Calculated properties

We ran optB86b-vdW on NbIr intermetallic in P4/mmm and found that its volume is 15.8 Å³ per atom. Experiment gives it a volume of 15.67 Å³/atom (diffraction).
When BN (boron nitride) in F-43m (+1.5% uniaxial strain along [110]) is calculated with PBEsol, the density is 3.471 g/cm³, the mean distance to the nearest neighbour is 1.561 Å, the shortest distance from B to its first shell of neighbours is 1.561 Å, the longest distance from B to its first shell of neighbours is 1.575 Å and the mean transverse strain is -0.166 %. When unstrained BN (cubic (β), F-43m) is measured, the density is 3480 kg/m³.
We ran PBE+rVV10L on zinc-blende boron monophosphide (at 5 GPa) and found that its volume is 11.4 Å³ per atom. As measured, BP (F-43m) at ambient pressure has a volume of 11.68 Å³/atom (diffraction).
When zinc aluminate spinel (+1.6% uniaxial strain along [001]) is calculated with PBEsol (remark: without LO-TO splitting), the highest zone-center phonon is 749 cm⁻¹. In the lab, unstrained ZnAl2O4 (Fd-3m) shows a highest zone-centre phonon of 758 cm⁻¹ (single crystal, Raman).
When Cu2HgI4 in P-42m is calculated with PET-OMat-S+D3(BJ) (machine-learned potential), the formation energy is -0.41 eV per atom.
We ran PBEsol on GaAl3N4 in I-42m (-3% biaxial strain in the (100) plane) and found that its longitudinal speed of sound in a polycrystal is 9.469 km/s, its transverse speed of sound in a polycrystal is 5.194 km/s and its elastic Debye temperature is 790.6 K.
When BaAuSb (barium gold antimonide) in P6_3/mmc is calculated with PET-OMAD-S (machine-learned potential), the bulk modulus is 49 GPa.
We ran PET-MAD-S 1.6 (machine-learned potential) on zinc-blende cadmium(II) sulfide (-0.75% biaxial strain in the (111) plane) and found that its energy relative to the unstrained cell is 0.766 meV/atom and its mean in-plane stress, positive in tension is -0.662 GPa.